Crystal & Space group & Case & Functional & Remark & Result & experiment \\
\hline
orthorhombic ZnAlAsTe & Pmn2$_{1}$ & - & r2SCAN & - & formation energy -0.6 eV/atom & - \\
tetragonal Li$_{2}$Ru$_{4}$Ga$_{3}$ & I4/mmm & - & r2SCAN+rVV10 & - & calculated band gap 0.0 eV & - \\
L10 PdAg(101) surface & P4/mmm & sites: 1 & RPA, on RPBE's structures & - & adsorption energy of O in the RPA 1.52 eV; adsorption energy of OH in the RPA 0.54 eV; adsorption energy of O less that of OH in the RPA 0.97 eV & - \\
HgCdTeS & R3m & - & r2SCAN+rVV10 & - & shear modulus 13 GPa; Young's modulus 37 GPa & - \\
Sr2ScAsO6 & Fm-3m & (311) surface & r2SCAN & - & surface energy 1.4 J/m2 & - \\
orthorhombic Ho$_{3}$Cu$_{3}$AlSi$_{2}$ & Cmc2$_{1}$ & - & r2SCAN & - & density 7.69 g/cm³; energy above competing phases 40 meV/atom; states at Fermi level 0.28 per eV per atom & - \\
tetragonal Sr$_{5}$Ge$_{3}$(112) surface & I4/mcm & - & RPBE & on (112), C next to Sr, H to Ge and Sr & barrier to splitting gaseous CH4 in RPBE 1.10 eV; transition-state energy for splitting CH4 in RPBE 1.10 eV; energy of CH4's fragments side by side in RPBE 0.30 eV & - \\
chalcopyrite ZnSiP2 & I-42d & - & HSE06 & - & calculated band gap 2.0 eV & band gap 2.07 eV (chalcopyrite, pseudodirect) \\
cubic CsAu & Pm-3m & - & r2SCAN+rVV10 & - & formation energy -0.3 eV/atom & - \\
CaAl3 & P63/mmc & (11-20) surface & r2SCAN+rVV10 & - & surface energy 1.0 J/m2 & - \\
K2Si4O9 & P-1 & - & r2SCAN & - & volume 17 Å³/atom & K2Si4O9 (P63/m): volume 12.00 Å³/atom (diffraction) \\
monoclinic ZrCo$_{2}$Be$_{2}$ & C2/m & - & r2SCAN & - & bulk modulus 140 GPa & - \\
orthorhombic NaSr$_{4}$GaAs$_{2}$Te$_{3}$ & Cccm & - & r2SCAN+rVV10 & - & formation energy -1.5 eV/atom & - \\
orthorhombic HfCoP(101) surface & Pnma & - & RPBE & on (101), next to Co and Hf & barrier to splitting gaseous N2 in RPBE 0.81 eV; barrier to splitting adsorbed N2 in RPBE 1.77 eV; transition-state energy for splitting N2 in RPBE 0.81 eV; energy of N2's fragments side by side in RPBE 0.78 eV & - \\
rhombohedral Sr$_{4}$Ti$_{3}$Nb$_{2}$O$_{15}$ & R-3m & - & r2SCAN & - & density 5.04 g/cm³; energy above competing phases 31 meV/atom; cohesive energy 6.50 eV/atom & - \\
rhombohedral KGdO$_{2}$ & R-3m & - & PBEsol ΔSCF, scaled to measurement & - & estimated energy of Ce³⁺'s lowest 4f-5d absorption 2.50 eV & - \\